DFT results

Compound & Symmetry & System & Theory & Result & measured \\
\hline
alpha-GeS & - & - & rev-vdW-DF2 & length of lattice vector a 10.58 angstrom; lattice constant b 3.672 angstrom; unit-cell parameter c 4.306 angstrom; density 4.155 g/cm³; mean nearest-neighbour distance 2.453 angstrom; minimum first-shell distance around S 2.453 angstrom & a = 10.494, b = 3.642, c = 4.305 Å (orthorhombic layered, single crystal, 300 K, single-crystal XRD, on the paper's own axes), density = 4.2 g/cm³ (orthorhombic, B16 type) \\
ZnCdCaO3 & No. 156 & -1.5% (0001) biaxial strain & DFT (PBEsol) & length of lattice vector a 3.460 angstrom; unit-cell parameter c 17.15 angstrom; density 4.966 g/cm³; mean nearest-neighbour distance 2.073 angstrom; minimum first-shell distance around Ca 2.152 angstrom; maximum distance from Ca to its first-shell neighbors 2.251 angstrom & - \\
ordered Sn0.5Si2.5C & No. 8 & -3% (001) biaxial strain & DFT (r2SCAN) & length of lattice vector a 11.69 angstrom; lattice constant b 3.449 angstrom; unit-cell parameter c 6.301 angstrom; density 3.743 g/cm³; mean nearest-neighbour distance 2.018 angstrom; minimum first-shell distance around Si 1.867 angstrom & - \\
PdPtSe4 & No. 14 & -2% uniaxial strain parallel to [001] & rev-vdW-DF2 & length of lattice vector a 7.914 angstrom; lattice constant b 5.789 angstrom; unit-cell parameter c 5.802 angstrom; density 7.713 g/cm³; mean nearest-neighbour distance 2.432 angstrom; minimum first-shell distance around Pt 2.440 angstrom & - \\
Al3InZn2O8 & No. 166 & pressurized to 4 GPa & DFT (r2SCAN) & length of lattice vector a 5.745 angstrom; unit-cell parameter c 14.75 angstrom; density 5.371 g/cm³; mean nearest-neighbour distance 1.932 angstrom; minimum first-shell distance around Zn 1.958 angstrom; maximum distance from Zn to its first-shell neighbors 2.022 angstrom & - \\
Ta2SrBa3O9 & No. 164 & - & DFT (PBEsol) & length of lattice vector a 5.909 angstrom; unit-cell parameter c 7.621 angstrom; density 7.246 g/cm³; mean nearest-neighbour distance 2.168 angstrom; minimum first-shell distance around Sr 2.373 angstrom; maximum distance from Sr to its first-shell neighbors 2.373 angstrom & a = 5.95, c = 7.47 Å (powder) \\
NbAsP & No. 8 & -2.25% uniaxial strain parallel to [010] & DFT (PBEsol) & length of lattice vector a 9.126 angstrom; lattice constant b 3.233 angstrom; unit-cell parameter c 13.48 angstrom; density 6.692 g/cm³; mean nearest-neighbour distance 2.510 angstrom; minimum first-shell distance around As 2.409 angstrom & - \\
Al3Pt2CoTa3 & No. 190 & - & DFT (PBE) & length of lattice vector a 6.936 angstrom; unit-cell parameter c 6.792 angstrom & - \\